1. NaB7C2 (P4/mmm): r²SCAN+rVV10 shear modulus of elasticity 95 GPa, Young modulus 238 GPa
2. ε-niobium mononitride (P6₃/mmc): DFT (r2SCAN) shear modulus of elasticity 221 GPa, Young modulus 543 GPa; vs experiment: NbN (hexagonal epsilon, P63/mmc): shear modulus 201 GPa (ceramic, 300 K, ultrasonic measurements); NbN (hexagonal): Young's modulus 480 GPa
3. hexagonal Hf₆CuSn₂ (P6̄2m): r²SCAN+rVV10 shear modulus of elasticity 64 GPa, Young modulus 164 GPa
4. Ta2CoNiB2 (Pmc21): DFT-PBEsol shear modulus of elasticity 179 GPa, Young modulus 447 GPa